Crystal	Space group	Case	Functional	Remark	Volume per atom [Å^3/atom]	experimental value
ScAl3O6	R3, #146	uniaxial strain ∥ [0001]: +3.6%	rigid-ion Morse (force field)	-	9.4	-
thallous fluoride (TlF)	Fm-3m, #225	-	DFT (LDA)	-	19.7	TlF (Pma2): volume = 20.52 Å³/atom (diffraction)
BaSr2Sn3O6	C2, #5	-	DFT (LDA)	-	16.8	-
V2SSe2	P-3m1, #164	under an applied pressure of 1 GPa	PBE+D3(BJ)	-	21.3	-
Na2TaBiO6	P4/mmm, #123	-	DFT-PBEsol	-	13.6	-
Ru3Co	Imm2, #44	uniaxial strain ∥ [010]: +1.5%	PBE+rVV10L	-	12.9	-
TiCoCu2	P4mm	-	PET-OMAD-S (machine-learned potential)	-	12.1	-
PrTiO2S	P4/mmm, #123	-	PET-OMat-S (machine-learned potential)	not the ground state	15.2	-
orthorhombic tridymite (silicon(IV) oxide)	C2221, #20	-	DFT-PBE	-	15.7	volume = 15.08 Å³/atom (diffraction)
TiVW2	P2/m, #10	-	PET-OMat-S (machine-learned potential)	-	15.5	-
TmNiP	F-43m, #216	-	PET-OMat-S (machine-learned potential)	-	17.0	-
Pb6SSe2Te3	C2/m	-	DFT-PBEsol	-	30.3	-
Na2MnZnSb2	P-4m2	-	DFT-PBE	-	24.5	-
TaSbO5	I4mm, #107	under an applied pressure of 6 GPa	SevenNet-0 (machine-learned potential)	-	17.8	-
Mn2PCl	P-6m2, #187	-	MACE-MPA-0 (machine-learned potential)	-	16.4	-
Hg2BrI	I4mm, #107	-	DFT-PBEsol	-	32.1	-
α-cobalt metal	P63/mmc, #194	(0001) in-plane biaxial strain of -1%	MACE-MPA-0 (machine-learned potential)	-	10.7	unstrained Co (P63/mmc): volume = 11.07 Å³/atom (diffraction)
HfSi4C5	R3m, #160	-	DFT-PBE	-	11.6	-
Cd2ZnTe3	I-4m2	at 4 GPa	BLYP	-	33.0	-
NbNiSi	F-43m	at 1.5 GPa	PET-OMAD-S (machine-learned potential)	-	14.6	-
WTiRu2O8	P2/m	-1.5% uniaxial strain along [001]	DFT-r2SCAN	-	10.7	-
tantalum(V) oxide (Ta2O5)	Pmmn, #59	(100) in-plane biaxial strain of -2.25%	DFT-PBE	-	13.8	unstrained Ta2O5 (Pmmm): volume = 12.73 Å³/atom (diffraction)
Al2Cu	P-3m1, #164	uniaxial strain ∥ [1-100]: +1%	EAM (force field)	doubtful: it relaxed to a cell whose proportions differ from the given one's by over 8%	13.8	unstrained Al2Cu (I4/mcm): volume = 14.96 Å³/atom (diffraction)
LiGeTaO5	C2/c, #15	uniaxial strain ∥ [010]: +1.2%	PET-OMat-S (machine-learned potential)	-	13.0	unstrained LiGeTaO5 (C2/c): volume = 12.53 Å³/atom (293 K, diffraction)